{"compound": "CaCl2Cs2I2", "space_group": "I4/mmm, tetragonal", "system": "+3% [100] uniaxial strain", "method": "LDA", "ε∞ (isotropic average)": 3.030, "zero-frequency electronic refractive index (directional average)": 1.741}
{"compound": "CuGe2La2Pt", "space_group": "P-6m2, hexagonal", "method": "LAK", "near-Fermi-level density of states (DOS, window half-width ≈ 0.2 eV) [states/eV per atom]": 0.534}
{"compound": "B3NP2", "space_group": "Imm2", "system": "-1.5% uniaxial strain along [010]", "method": "GFN1-xTB (tight binding)", "V/N [Å³/atom]": 9.6}
{"compound": "N6Ta5W", "space_group": "P-6, hexagonal", "method": "PET-OMAD-S (machine-learned potential)", "lowest Γ-point phonon frequency excluding acoustic modes (imaginary reported as negative) [1/cm]": 152.4}
{"compound": "CaCoRuGe2", "space_group": "I-4m2", "method": "MACE-MPA-0 (machine-learned potential)", "remark": "without LO-TO splitting", "highest optical phonon frequency at Γ [1/cm]": 259}
{"compound": "Ga2SnTe4", "space_group": "C2/m, monoclinic", "method": "PBEsol", "heat of formation [eV per atom]": -0.18}
{"compound": "BrCl2HRb4", "space_group": "P2/m, monoclinic", "system": "+1% [100] uniaxial strain", "method": "rev-vdW-DF2", "lowest Γ-point phonon frequency excluding acoustic modes (imaginary reported as negative) [1/cm]": 36.75}
{"compound": "Al3As2GaPSb", "space_group": "Pm, monoclinic", "system": "(001) in-plane biaxial strain of +1%", "method": "PBEsol", "V/N [Å³/atom]": 24.0}
{"compound": "Sr2PtCo3", "space_group": "R-3m", "method": "PBEsol", "bulk modulus B [GPa]": 94}
{"compound": "In2MgPt3", "space_group": "P-3m1, trigonal", "method": "PBEsol", "calculated band gap Eg [eV]": 0.00}
{"compound": "Mg4O8SiSn", "space_group": "F-43m, cubic", "method": "r2SCAN", "heat of formation [eV per atom]": -2.72}
{"compound": "Ta2FeCoPt4", "space_group": "Cmmm", "system": "on the lattice of Ta2FeCoNi4", "method": "PBEsol+DMFT", "maximum PM-phase persistent d-shell moment [μB]": 1.293, "max. d-shell μ_inst [μB]": 2.019, "mass enhancement m*/m": 2.437}
{"compound": "CsLiO2Zn", "space_group": "I-4m2, tetragonal", "method": "PBEsol+U", "effective mass of electrons [m0]": 0.33}
{"compound": "AuTe2Y", "space_group": "R-3m, rhombohedral", "method": "PBEsol", "remark": "doubtful", "static k value": 12.6}
{"compound": "Al3LaPt2", "space_group": "P6/mmm, hexagonal", "method": "LDA", "heat of formation [eV per atom]": -0.99}
{"compound": "BaPb2F6", "space_group": "Immm", "method": "r2SCAN+rVV10", "heat of formation [eV per atom]": -3.13}
{"compound": "Ag6In", "space_group": "C2/m", "system": "on the lattice of Ag6Al", "method": "HSE06", "near-Fermi-level density of states (DOS, window half-width ≈ 0.2 eV) [states/eV per atom]": 0.228}
{"compound": "thiogallate-type Al2CdS4", "method": "PBEsol", "remark": "without LO-TO splitting", "highest optical phonon frequency at Γ [1/cm]": 446, "measured": "highest zone-centre phonon = 449 cm⁻¹ (single crystal, Raman scattering)"}
{"compound": "Al3BSb4", "space_group": "R3m, rhombohedral", "method": "LDA", "near-Fermi-level density of states (DOS, window half-width ≈ 0.2 eV) [states/eV per atom]": 0.034}
{"compound": "ordered ScSe0.5S0.5", "space_group": "R-3m, rhombohedral", "method": "r2SCAN", "basal-plane ρe-ph at 300 K [μΩ·cm]": 38.10, "phonon-limited resistivity along the c axis at 300 K [μΩ·cm]": 99.56, "λe-ph": 0.510, "electron MFP at 300 K [nm]": 3.804}
{"compound": "BaSbBi", "space_group": "Cmmm", "system": "at 4.5 GPa", "method": "MVS", "calculated band gap Eg [eV]": 0.00}
{"compound": "AgNb8Pd3", "space_group": "C2/m, monoclinic", "method": "MACE-MPA-0 (machine-learned potential)", "V/N [Å³/atom]": 17.2}
{"compound": "CrTa3", "space_group": "P4/mmm, tetragonal", "method": "PBEsol", "near-Fermi-level density of states (DOS, window half-width ≈ 0.2 eV) [states/eV per atom]": 1.221, "avg. Fermi velocity vF [10⁵ m/s]": 4.445}
{"compound": "CuGdO2", "space_group": "P63/mmc, hexagonal", "system": "under 1.5 GPa pressure", "method": "PET-OMat-S (machine-learned potential)", "lowest Γ-point phonon frequency excluding acoustic modes (imaginary reported as negative) [1/cm]": 40.27}